Computed values

Compound	Symmetry	System	lab value	Theory	Remark	Result
MoIrCuAl6	I4mm	(100) surface, 6.0-Å-thick slab	-	DFT-r2SCAN	-	surface energy 1.48 J/m2
RuRhAgAl	F-43m	neutral point defect Vac_Ru, 32-atom supercell, elemental reference states	-	MACE-MPA-0 (machine-learned potential)	-	formation energy -0.61 eV
InGaP2	P3m1	-	InGaP2 (alloy, F-43m): band gap = 1.9 eV (295 K)	PBE+D3	-	computed smallest direct gap 0.724 eV
α-Ge3N4	-	point defect C_N (site 3 of 4), substitution level 1/16	-	PBE+D3	-	computed gap between filled and empty levels 0.543 eV
Ga4PSb3	Amm2	neutral point defect H_i, 32-atom supercell, elemental reference states	-	optB88-vdW	doubtful: it includes the strain energy of another functional's geometry	formation energy 1.34 eV
TiIr3O8	P2/m	neutral point defect Vac_O (site 2 of 4), 24-atom supercell, elemental reference states	-	MACE-MPA-0 (machine-learned potential)	-	formation energy 3.38 eV
BaAg2TiS4	I222	-	-	DFT-r2SCAN	-	computed band gap 0.59 eV
TaNbS4	-	sheet	-	DFT-PBE	-	density of states within about 0.4 eV of the Fermi level 0.489 states/eV per atom
Ga5Sb4Bi	R3m	(11-20) surface, 8.9 Å film	-	DFT-PBE	-	surface energy 0.39 J/m2
VSiC2	P3m1	point defect Ga_Si, substitution level 1/9	-	DFT (LDA)	doubtful	net spin moment of the cell 4.1 μB
CaGe	Cmcm	(001) surface, 7.9 Å film	-	DFT-r2SCAN	-	work function 3.51 eV
PtNiGe2	Pmc21	(010) surface, 6.0-Å-thick slab	-	DFT-PBE	-	density of states within about 0.2 eV of the Fermi level 0.619 states/eV per atom
rock-salt ScN	Fm-3m	(110) surface, 14.2-Å-thick slab	-	DFT-PBE	doubtful: it includes the strain energy of another functional's geometry	surface energy 2.71 J/m2
In3GaN4	P-43m	neutral point defect Ga_In, 32-atom supercell	-	revPBE+D3(BJ)	-	computed gap between filled and empty levels 0.175 eV
δ-FeSe	-	(11-20) surface, 7.7-Å-thick slab	-	DFT (LDA)	-	density of states within about 0.4 eV of the Fermi level 1.794 states/eV per atom; spin polarisation near the Fermi level -27.60 %; largest spin moment on one atom 2.506 μB
CoMgZn3O5	Imm2	-	-	rigid-ion Morse (force field)	-	volume 9.2 Å³/atom
PdNiGe	P4/nmm	(100) surface, 5.5-Å-thick slab	-	DFT-PBE	-	density of states within about 0.2 eV of the Fermi level 0.515 states/eV per atom
YLuZn17	R3m	-	-	PET-OMat-S (machine-learned potential)	-	transverse speed of sound in a polycrystal 2.411 km/s; elastic Debye temperature 316.9 K
Ti2Ga	P63/mmc	(10-10) surface, 15.5-Å-thick slab	-	DFT-PBEsol	-	work function 3.92 eV
NbW2S6	Cm	-	-	r²SCAN+D3(BJ)	-	lattice constant a 16.82 Å; lattice constant b 3.231 Å; lattice constant c 6.338 Å; density 6.592 g/cm³; mean distance to the nearest neighbour 2.409 Å; β of the conventional cell 107.2 °
Mg2CaSn2S5	I4/mmm	(100) surface, 8.0 Å film	-	DFT-PBE	-	surface energy 0.33 J/m2
PdPtCo2O4	P2/m	-	-	MACE-MPA-0 (machine-learned potential)	-	volume 10.9 Å³/atom
Ru2Ir	C2/m	-	-	vdW-DF-cx	-	density of states within about 0.2 eV of the Fermi level 0.873 states/eV per atom
ZnCd2SSe2	Cm	neutral point defect Se_S, 30-atom supercell, elemental reference states	-	PET-OMat-S (machine-learned potential)	-	formation energy 0.06 eV